Simulation summary

Compound & Space group & Theory & Result & experimental value \\
\hline
TlAtF6 & Cmme & r2SCAN & ΔH$_f$ -1.93 eV atom⁻¹ & - \\
Pt$_3$B$_2$ & R32 & r2SCAN & net magnetization 0.00 μB/atom & - \\
FeRu$_2$O$_6$ & P4$_2$/mnm & r2SCAN & calculated density 6.28 g cm⁻³; E$_{hull}$ (compound itself excluded from the hull) -8 meV per atom; energy of cohesion 5.10 eV atom⁻¹; Fermi-level density of states 0.23 per eV per atom & - \\
TlAuSe & C2/m & r2SCAN+rVV10 & calculated density 9.65 g cm⁻³; energy of cohesion 3.20 eV atom⁻¹ & - \\
MgSnF$_6$ & R$\bar{3}$ & G0W0 from r2SCAN & calculated difference between the direct and fundamental G0W0 band gaps without excitonic effects 0.00 eV & - \\
K$_2$Mo$_4$O$_{13}$ & P$\bar{1}$ & r2SCAN+rVV10 & atomic volume 14.4 Å³ per atom & volume = 14.75 Å³/atom (diffraction) \\
LiSbF$_6$ & R$\bar{3}$ & PBE & K$_0$ 12 GPa & - \\
YNi$_4$Si & Cmmm & r2SCAN & calculated density 7.32 g cm⁻³; E$_{hull}$ (compound itself excluded from the hull) -55 meV per atom; energy of cohesion 5.15 eV atom⁻¹; Fermi-level density of states 0.59 per eV per atom & - \\
CoFeCrS4 & P4122 & r2SCAN & ΔH$_f$ -0.70 eV atom⁻¹ & - \\
EuPdSi & I4$_1$md & r2SCAN & net magnetization 0.00 μB/atom & - \\
half-Heusler TiNiGe & F-43m & r2SCAN & mean sound velocity (Debye average) 4.16 km/s; highest acoustic velocity v$_{max}$ over all propagation directions 6.67 km/s; slowest speed of sound in any crystal direction 3.48 km/s; Z$_{ac}$ (polycrystalline) 43.8 MRayl; minimum lattice thermal conductivity at 300 K (Cahill model) 1.09 W m⁻¹ K⁻¹ & - \\
NaPt4Si3 & P4/mmm & r2SCAN & atomic volume 16.1 Å³ per atom & - \\
CeU$_2$O$_6$ & P3m1 & r2SCAN+U & net magnetization 0.00 μB/atom & - \\
KH$_2$F$_2$(BF$_4$) & C2 & PBE & atomic volume 14.3 Å³ per atom & - \\
Cs$_4$PtSn$_4$ & P4$_2$/n & r2SCAN+rVV10 & atomic volume 41.4 Å³ per atom & - \\
NaEuGaF6 & P3 & r2SCAN+rVV10 & atomic volume 12.1 Å³ per atom & - \\